Benchmark for ThSiO4 (P21/c)

### Volume
| source | value | notes |
|---|---|---|
| measured | 12.38 Å³/atom | diffraction |
| HSE06 | 12.36 Å³/atom | calculated |
| r2SCAN | 12.44 Å³/atom | calculated |
| r2SCAN+rVV10 | 12.32 Å³/atom | calculated |

### Density
| source | value | notes |
|---|---|---|
| measured | 7.18 g/cm³ | huttonite (monazite group), calculated from X-ray cell |
| measured | 7.1 g/cm³ | huttonite (monazite group), natural mineral |
| measured | 7200 kg/m³, or 7.2 g/cm³ | huttonite |
| r2SCAN+rVV10 | 7.28 g/cm³ | calculated |
| r2SCAN | 7.21 g/cm³ | calculated |
| HSE06 | 7.25 g/cm³ | calculated |

### Formation energy
| source | value | notes |
|---|---|---|
| measured | -2110.8 kJ/mol, or -3.6462 eV/atom | formation enthalpy, huttonite, 298.15 K |
| measured | -2111 kJ/mol, or -3.646 eV per atom | formation enthalpy, by oxide melt solution calorimetry |
| r2SCAN+rVV10 | -3.668 eV/atom | calculated |
| HSE06 | -3.471 eV/atom | calculated |
| r2SCAN | -3.614 eV/atom | calculated |